At the MN15-L level, carbon substituting for nitrogen (next to 1 Ge, 1 Hf and 2 Si) in HfGe3Si2N8 in C2/m (substituted fraction x = 1/16) shows a net spin moment of the cell of 1 μB and a largest spin moment on one atom of 0.365 μB.
According to r²SCAN, CrRu2Pt3 in Amm2 has a density of states within about 0.4 eV of the Fermi level of 1.047 states/eV per atom.
At the HSE level, RbLiCdTe2 in I-4m2 shows a bulk modulus of 19 GPa.
At the HISS level, the (010) surface of CuCdAlS3 in Cm (3.8 Å film) shows an ionization potential of 6.57 eV.
According to LDA, a neutral fluorine vacancy (next to 1 La and 1 Mn) in LaMnF5 in C2/c (28-atom host supercell) (remark: not the ground state) has a calculated widest gap near the Fermi level of 1.487 eV and a calculated gap between filled and empty levels of 0.077 eV.
At the r²SCAN level, a neutral Te interstitial in RaMnTeO6 in P312 (27-atom cell) shows a net spin moment of the cell of 9 μB and a largest spin moment on one atom of 2.729 μB.
According to LDA, the (001) RuBiO4 surface in P2_1/c (11.0 Å slab) has a work function of 5.20 eV.
According to TASK, the (10-10) ThNF surface in R-3m (6.9 Å slab) has an electron affinity of 0.80 eV.
At the r²SCAN+SOC level, a neutral Ge vacancy (next to 1 Ge and 4 Ru) in La2Ru3RhGe4 in P-4m2 (30-atom cell, from the pure elements) (remark: doubtful: it includes the strain energy of another functional's geometry) shows a formation energy of 4.17 eV.
According to HSE, MgCdSeTe in Cc has a shortest distance between two atoms of 2.585 Å.
According to HSE, the (11-20) MgHgZn2S4 surface in R3m (3.9 Å slab) has an ionization potential of 6.83 eV.
According to MACE-MPA-0 (machine-learned potential), the (001) ZrPtGa2 surface in Pnma (14.8 Å slab) has a surface energy of 1.57 J/m2.
According to GGA-PBEsol, Zn substituting for Fe in HfFe6Ge4Si2 in P6/mmm (1 in 18) (remark: doubtful) has a density of states within about 0.4 eV of the Fermi level of 0.805 states/eV per atom, a spin polarisation near the Fermi level of -7.97 %, a net spin moment of the cell of 2.97 μB and a largest spin moment on one atom of 1.716 μB.
According to r²SCAN, the (001) ScNiP surface in Pnma (14.0 Å slab) has a density of states within about 0.2 eV of the Fermi level of 0.453 states/eV per atom.
At the HSE level, Ir2B3 in P63/mmc shows a density of states within about 0.2 eV of the Fermi level of 0.177 states/eV per atom.
At the GGA-PBEsol level, silver substituting for nickel in Ni3Sn-type Ni3In (dopant: Ag, 5.56%) shows a density of states within about 0.4 eV of the Fermi level of 1.188 states/eV per atom and a largest spin moment on one atom of 0.131 μB.
At the r²SCAN level, the (001) K2TlCl3 surface in Immm (20.0 Å slab) shows a calculated smallest direct gap of 4.294 eV.
According to GGA-PBEsol, the (110) V3Mo2Rh surface in P4/mmm (4.3 Å slab) has a density of states within about 0.2 eV of the Fermi level of 1.375 states/eV per atom.
At the HSE level, the (110) surface of Ag2HgGeS2Te2 in Fmm2 (15.0 Å film) shows a calculated smallest direct gap of 1.322 eV.
According to r²SCAN, Ag2Cu3NiSn2 in Pm has a lattice constant a of 4.798 Å, a lattice constant b of 4.403 Å and a lattice constant c of 5.826 Å.
According to r²SCAN+D3(BJ), a sheet of V2MoS6 in C2/m (2-layer) has a work function of 5.81 eV.
At the OFR2 level, Ca4Bi2AsPO12 in Cm shows an electron effective mass of 0.88 m_e.
According to r²SCAN, MoRu6Al5 in Immm has a calculated band gap of 0.00 eV.
According to r²SCAN, F substituting for O (3-fold site) in Sr2ScZrO6 in C2/m (1 in 18) has a substitution energy of -3.79 eV.
According to HSE, the (11-20) surface of Zr2SbP in P63/mmc (7.6 Å film) has a density of states within about 0.2 eV of the Fermi level of 0.402 states/eV per atom.
According to PBEsol+DMFT, a sheet of MnC2O6 in R-3 (2-layer) has a largest lasting moment of a d shell in the paramagnet of 2.978 μB and a largest instantaneous moment of a d shell of 3.173 μB.
At the WC level, the (101) TiNbGe surface in P4/nmm (9.7 Å slab) shows a work function of 2.73 eV.
According to r²SCAN+rVV10, ilmenite-type NiTiO3 has a magnetic moment of 0.40 μB/atom. In the lab, it shows a saturation moment per atom of 0.446 μB (in a saturating field, 1.5 K, pulsed-field magnetisation).
At the r²SCAN+SOC level, the (110) surface of La5CS4 in I4/m (19.3 Å film) shows a work function of 2.28 eV.
At the r²SCAN level, the (100) Pt7Ga2Sn surface in I4/mmm (4.0 Å slab) (remark: doubtful) shows a density of states within about 0.2 eV of the Fermi level of 0.477 states/eV per atom.
At the HSE level, a neutral Hf vacancy in HfTi5C3 in C2/m (36-atom cell, from the pure elements) (remark: doubtful: it includes the strain energy of another functional's geometry) shows a formation energy of 5.22 eV.
At the HISS level, rhodium substituting for bismuth (site 2 of 2) in GeBi4Te7 in P-3m1 (substituted fraction x = 1/16) shows a calculated widest gap near the Fermi level of 1.093 eV and a calculated gap between filled and empty levels of 1.093 eV. Measurements on undoped GeBi4Te7 (layered, alternating Bi2Te3 quintuple and GeBi2Te4 septuple layers, PbBi4Te7 type, P-3m1) find a band gap of 0.17 eV (single crystal, 23 K, ARPES).